MS-PBEl run on ZrNbSi2 (P2_1/m) finished: ΔEf = -0.69 eV atom⁻¹
DFT (r2SCAN) run on wurtzite zinc monoxide, +0.5% uniaxial strain along [1-100] finished: mean atomic volume = 11.8 Å³/atom [experiment: unstrained ZnO (P63mc): volume = 11.80 Å³/atom (diffraction)]
DFT (PBEsol) run on MgZnCuInS4 (I-4) (remark: without LO-TO splitting) finished: highest-frequency Γ mode without LO–TO splitting = 350 cm^-1
mBEEF run on CdPtH6 (R-3), on the lattice of PdPtH6 finished: computed Eg = 1.18 eV
optB86b-vdW run on Mg2CoZn3 (R-3m) finished: ΔEf = -0.16 eV atom⁻¹
DFT (r2SCAN) run on 2H-silver aluminium oxide, +2.25% uniaxial strain along [1-100], other dimensions held finished: E(ε) − E(0) = 4.974 meV/atom, uniaxial stress (tension positive) = 6.652 GPa
r2SCAN+D3(BJ) run on ordered CdS0.6Se0.4 (R3m) (remark: doubtful: it includes the strain energy of another functional's geometry) finished: ΔEf = -0.80 eV atom⁻¹
MACE-MPA-0 (machine-learned potential) run on Pd3Ag (Pm-3m), -2.25% biaxial strain in the (001) plane, other dimensions held finished: E(ε) − E(0) = 14.92 meV/atom, mean in-plane stress (negative in compression) = -7.113 GPa
DFT (r2SCAN) run on In4Sn (C2/m), +0.75% biaxial strain in the (001) plane finished: mean atomic volume = 26.8 Å³/atom
PET-OMat-S (machine-learned potential) run on Hg2Be3S5 (R3m) finished: minimum optical phonon frequency ω_min at the Γ point (imaginary modes negative) = 25.61 cm^-1
OFR2 run on IrAl (P3m1) finished: mean atomic volume = 14.2 Å³/atom
DFT (PBEsol) run on columbite titanium(IV) oxide, +1.2% uniaxial strain along [010] (remark: without LO-TO splitting) finished: highest-frequency Γ mode without LO–TO splitting = 804 cm^-1 [experiment: unstrained TiO2 (rutile, P42/mnm): highest zone-centre phonon = 826.6 cm⁻¹ (B2g mode, Raman scattering)]
vdW-DF-cx run on MgRh2NiC (P4/mmm) finished: ΔEf = -0.24 eV atom⁻¹
DFT-LDA run on NaLiZnSe2 (P3m1) finished: compression modulus = 40 GPa
PET-OMat-S (machine-learned potential) run on TaCuZn2 (P4mm) (remark: without LO-TO splitting) finished: highest-frequency Γ mode without LO–TO splitting = 203 cm^-1
PET-OMat-S (machine-learned potential) run on Sc2Ru3Sn (P-3m1) finished: elastic stiffness coefficient c44 = 75.50 GPa, VRH Poisson's ratio = 0.303, polycrystalline longitudinal sound velocity = 5.369 km/s, aggregate shear-wave velocity VS = 2.853 km/s, Debye characteristic temperature from elastic data = 372.3 K
DFT (r2SCAN) run on ScSb2InO6 (R3) (remark: doubtful) finished: elastic stiffness coefficient c33 = 101.7 GPa, elastic stiffness coefficient c44 = 21.22 GPa, frequency of the highest optical mode at Γ in the computed cell = 728.1 cm^-1, VRH Poisson's ratio = 0.339, polycrystalline longitudinal sound velocity = 4.856 km/s, aggregate shear-wave velocity VS = 2.397 km/s
DFT (r2SCAN) run on Rb2VCl3F (Immm) (remark: not the ground state) finished: net magnetic moment μ = 0.43 μB/atom
DFT (PBEsol) run on InAl2P2As (P3m1) finished: compression modulus = 75 GPa
DSH+SOC run on ordered Mg0.25Cd0.25Zn0.5O (R3m) finished: computed Eg = 2.95 eV
DFT (PBEsol) run on Hf2Pd2LiAg (Amm2) finished: mean atomic volume = 16.8 Å³/atom
PBEsol+D3(BJ) run on ordered ZnS0.8Se0.2 (R3m) finished: mean atomic volume = 19.8 Å³/atom
PET-MAD-S 1.6 (machine-learned potential) run on Y3Au2Ge (P4/mmm) finished: ΔEf = -0.85 eV atom⁻¹
DFT (r2SCAN) run on ordered AlP0.75As0.25 (P-4m2), -1.6% uniaxial strain along [100] finished: computed direct band gap = 1.747 eV
hybrid DFT (HSE06) run on SnZn4Se2Te3 (R3m) finished: computed Eg = 0.00 eV
PBEsol+DMFT run on MgZrNi2 (P4/mmm) finished: largest long-lived d-shell local moment in the paramagnetic state = 0.066 Bohr magnetons, largest instantaneous d-shell magnetic moment = 0.986 Bohr magnetons, m*/m_band = 1.201
MS2 run on Sc2RuIn (P4/mmm), at 1.5 GPa finished: mean atomic volume = 18.9 Å³/atom [experiment: Sc2RuIn (P4/mmm) at ambient pressure: volume = 19.23 Å³/atom (293 K, diffraction)]
r2SCAN+D4+SOC run on ordered Mg0.25Hg0.25Zn0.25Cd0.25Te (Cm) finished: mean atomic volume = 32.7 Å³/atom
MACE-MPA-0 (machine-learned potential) run on CuSc2ZrO (P4/mmm) finished: compression modulus = 109 GPa
optB86b-vdW run on Sb2ZrO5 (Cmc2_1) (remark: doubtful: it includes the strain energy of another functional's geometry) finished: ΔEf = -2.23 eV atom⁻¹
DFT (r2SCAN) run on CaLiAs (I4/mmm) finished: computed Eg = 0.00 eV
AFQMC run on Ba3Bi2 (P-3m1) finished: atomisation energy per atom = 3.197 eV atom⁻¹